Calculations on SrPtP (space group P-6m2) with PBEsol yield a formation energy per atom of -1.12 eV/atom.
Calculations on HfNbSi (space group Ima2) with PBEsol yield a lowest Γ-point phonon frequency excluding acoustic modes (imaginary reported as negative) of 121.4 cm^-1.
With PET-MAD-S 1.6 (machine-learned potential), we obtain for Ca2AuN (space group R3m) a volume of 20.1 Å3/atom. In the lab, Ca2AuN (Cmcm) shows a volume of 19.89 Å³/atom (diffraction).
With vdW-DF2, we obtain for chalcopyrite AuInTe2 a formation energy per atom of -0.24 eV/atom.